cubic double perovskite barium yttrium niobate, with the lattice vectors of Ba₂ScNbO₆ | r²SCAN0 | calculated direct gap Eg,dir 5.706 eV; vs experiment: unstrained Ba2YNbO6 (Fm-3m): band gap 3.8 eV (powder, diffuse reflectance)
orthorhombic GeTi₂VO₈ [Cmm2, orthorhombic], with the lattice vectors of HfTi₂VO₈ | revPBE | net spin moment 0.08 μB per atom
tetragonal RhNi₅Al₆ [P4/mmm, tetragonal] | MACE-MPA-0 (machine-learned potential) | atomic volume 12.3 Å3/atom
trigonal ordered W₀.₅Mo₀.₅SeTe [P3m1, trigonal] | r2SCAN meta-GGA | hole conductivity effective mass (directional harmonic mean) 0.965 m0
monoclinic HfTaTiVSi₈ [Cm, monoclinic], +1% [010] uniaxial strain | MACE-MPA-0 (machine-learned potential) | atomic volume 14.6 Å3/atom
tetragonal BiIn [P4/mmm, tetragonal] | DFT (PBEsol) | bulk resistivity × MFP, c direction 11.42 10⁻¹⁶ Ω m²
rhombohedral SrPbCl₄ [R3̄m, rhombohedral], +1.5% [112̄0] uniaxial strain | HSE06@PBE | calculated band gap 5.28 eV
rhombohedral Ag₃AlO₃ [R32, rhombohedral] | SevenNet-0 (machine-learned potential) (remark: without LO-TO splitting) | highest optical phonon frequency at Γ 819 cm-1
TiNb3C2N2 [P-6m2] | MACE-MPA-0 (machine-learned potential) | atomic volume 10.8 Å3/atom
rhombohedral Mn₂NBr [R3̄m, rhombohedral] | HSEsol (remark: not the ground state) | net spin moment 2.30 μB per atom
Sc2InN3 [Immm], -3% uniaxial strain along [010], other dimensions held | DFT-LDA | calculated direct gap Eg,dir 1.371 eV
monoclinic ordered Sc₀.₈In₀.₂N [C2/m, monoclinic] | DFT (PBEsol) | calculated band gap 0.66 eV
orthorhombic Fe₃Ni₂ [Fmmm, orthorhombic], biaxial ε∥ = +1%, (001) plane | MACE-MPA-0 (machine-learned potential) | strain energy Es 2.025 meV per atom | mean biaxial stress (tension positive) 2.724 GPa
skutterudite rhodium triantimonide | DFT (PBE) | E_form -0.38 eV atom⁻¹; vs experiment: formation enthalpy -140 kJ/mol (give or take 0.022, by direct synthesis calorimetry)
Ca2MnCuO6 [P4/mmm] | DFT (PBEsol) | net spin moment 0.23 μB per atom
cubic caesium auride [Pm3̄m, cubic], -0.75% [111] uniaxial strain | DFT-LDA | effective mass of electrons 0.18 m0
trigonal Al₂Pb [P3̄m1, trigonal] | LAK | atomic volume 23.1 Å3/atom
orthorhombic HfZr₂N₃ [Cmmm, orthorhombic] | DFT (PBEsol) | mean density of states in a window of roughly ±0.4 eV centred on EF 0.311 states/eV per atom | ΔE relative to the Cmcm configuration 1.790 meV per atom
monoclinic Sr₄AgCuO₈ [C2/m, monoclinic] | MACE-MPA-0 (machine-learned potential) | compression modulus 100 GPa
rhombohedral PbAl₂B₂O₇ [R32, rhombohedral] | DFT-LDA | hole conductivity effective mass (directional harmonic mean) 3.629 m0
monoclinic NiCd₂ZnSe₄ [Pm, monoclinic] | DFT (PBE) | mean density of states in a window of roughly ±0.2 eV centred on EF 0.435 states/eV per atom | spin polarization ratio near the Fermi energy -43.12 % | largest on-site spin moment 1.063 μB
FeSi-type manganese silicide, biaxial ε∥ = +3%, (111) plane | DFT (PBE) | net spin moment 0.50 μB per atom; vs experiment: unstrained MnSi (P213): saturation moment per atom 0.2 μB (magnetization measurement)
beta-indium(II) selenide, biaxial ε∥ = -0.8%, (0001) plane | PBE+D3 | atomic volume 30.1 Å3/atom
monoclinic MgCd₆O₇ [C2/m, monoclinic] | DFT (PBE) (remark: doubtful: it includes the strain energy of another functional's geometry) | E_form -1.20 eV atom⁻¹
rhombohedral TlBi [R3̄m, rhombohedral] | DFT-LDA (remark: doubtful: it includes the strain energy of another functional's geometry) | E − E(CsCl-type) -38.07 meV per atom
monoclinic SnSi₄CGe₄ [Cm, monoclinic], biaxial ε∥ = -0.8%, (001) plane | r2SCAN meta-GGA | atomic volume 19.6 Å3/atom
tetragonal ScOBiS₂ [P4/nmm, tetragonal] | PBE+D3(BJ) | hole conductivity effective mass (directional harmonic mean) 0.189 m0
hexagonal AuGaSe₂ [P6̄m2, hexagonal] | DFT-LDA | mean density of states in a window of roughly ±0.4 eV centred on EF 0.583 states/eV per atom
tetragonal PtIn₂ [I4/mcm, tetragonal], with the lattice vectors of PtTl₂ | DFT (PBE) | second-order elastic constant C44 11.11 GPa | polycrystalline Poisson's ratio ν (Hill average) 0.309 | polycrystalline longitudinal sound velocity 2.706 km/s | aggregate shear-wave velocity VS 1.424 km/s | elastic Debye temperature θD 165.7 K
Heusler Co₂FeSi | TPSS (remark: doubtful) | mean density of states in a window of roughly ±0.2 eV centred on EF 0.595 states/eV per atom | spin polarization ratio near the Fermi energy -40.97 %
WC-type niobium(III) nitride, -1% [0001] uniaxial strain | r2SCAN meta-GGA (remark: without LO-TO splitting) | highest optical phonon frequency at Γ 551 cm-1
rhombohedral Sc₂CaZrO₆ [R3, rhombohedral] | SevenNet-l3i5 (machine-learned potential) (remark: without LO-TO splitting) | highest optical phonon frequency at Γ 623 cm-1